{"compound": "La2AsSe", "space_group": "P4/mmm", "method": "optB88-vdW", "electronic density of states near the Fermi level (within about 0.2 eV) [states/eV per atom]": 0.350, "average vF [10⁵ m/s]": 7.350}
{"compound": "Sn2InNi2", "system": "(100) film, film thickness ca. 9 Å, Miller indices {100} in the underlying tetragonal lattice, Si substitution at the outermost Sn positions", "method": "WC", "workfunction [eV]": 4.52}
{"compound": "(001)-oriented Ga6Co5Fe surface", "space_group": "Immm", "system": "6.0 Å thick layer", "method": "HISS", "electronic density of states near the Fermi level (within about 0.2 eV) [states/eV per atom]": 0.157, "maximum site-projected spin moment [Bohr magnetons]": 2.995}
{"compound": "(001)-oriented HgRbBr3 surface", "space_group": "C2/m", "system": "10.2 Å thick layer", "method": "HSE12s", "computed Eg^dir [eV]": 3.801}
{"compound": "ScMnF5", "space_group": "C2/c", "method": "DD-RSH-CAM", "computed widest DOS gap near the Fermi level EF [eV]": 9.757, "computed HOMO-LUMO gap [eV]": 9.757, "maximum site-projected spin moment [Bohr magnetons]": 4.475}
{"compound": "(101)-oriented ZnRh5 surface", "space_group": "P4/mmm", "system": "5.2 Å thick layer", "method": "r2SCAN+D3(BJ)-ATM", "electronic density of states near the Fermi level (within about 0.2 eV) [states/eV per atom]": 1.513}
{"compound": "Ga3AuSc2", "space_group": "P3m1", "method": "r2SCAN meta-GGA", "a [angstrom]": 4.324, "unit-cell edge length c [angstrom]": 6.775, "mass density [g/cm3]": 7.508, "average nearest-neighbor distance ⟨dNN⟩ [angstrom]": 2.661, "closest atom–atom distance [angstrom]": 2.564}
{"compound": "YScInAl", "space_group": "P4mm", "method": "vdW-DF3-opt2", "electronic density of states near the Fermi level (within about 0.4 eV) [states/eV per atom]": 0.642}
{"compound": "germanium disulfide", "space_group": "P42/nmc", "system": "Mg_Ge, 1 out of 8", "method": "mBEEF", "computed widest DOS gap near the Fermi level EF [eV]": 1.663, "computed HOMO-LUMO gap [eV]": 0.000, "lab value": "undoped GeS2 (amorphous): optical gap = 3.15 eV"}
{"compound": "In2Ca2S5", "space_group": "P-3m1", "method": "HSE06+D3", "atomic volume [Å^3/atom]": 25.2}
{"compound": "Cu2WO5", "space_group": "C2/m", "system": "N substituting for O (4-fold site), 1 in 20", "method": "PBEsol+DMFT", "largest long-lived d-shell local moment in the paramagnetic state [Bohr magnetons]": 0.879, "instantaneous d-shell moment (maximum over sites) [Bohr magnetons]": 0.958}
{"compound": "chalcopyrite ZnGeAs2", "space_group": "I-42d", "system": "Sn substituting for Ge, 1 in 8", "method": "HISS", "computed widest DOS gap near the Fermi level EF [eV]": 1.430, "computed HOMO-LUMO gap [eV]": 1.430, "lab value": "undoped ZnGeAs2 (I-42d): band gap = 1.15 eV"}
{"compound": "PbLa2I2", "space_group": "P-3m1", "system": "Y_La, 1 out of 14", "method": "vdW-DF-cx", "remark": "doubtful: it includes the strain energy of another functional's geometry", "substitution energy [eV]": 0.20}
{"compound": "(10-10)-oriented Cu3Mg2P surface", "space_group": "P63/mmc", "system": "8.6 Å thick layer", "method": "r2SCAN meta-GGA", "γ_surf [J m⁻²]": 1.15}
{"compound": "Nb3CN2", "space_group": "R32", "system": "Sb_Nb (site 1 of 2), 1 out of 24", "method": "r2SCAN+SOC", "remark": "doubtful: it includes the strain energy of another functional's geometry", "substitution energy [eV]": 6.58}
{"compound": "Ru3Rh3Co", "space_group": "R3m", "system": "(11-20) surface, 6.6 Å film", "method": "DFT (PBEsol)", "workfunction [eV]": 4.52}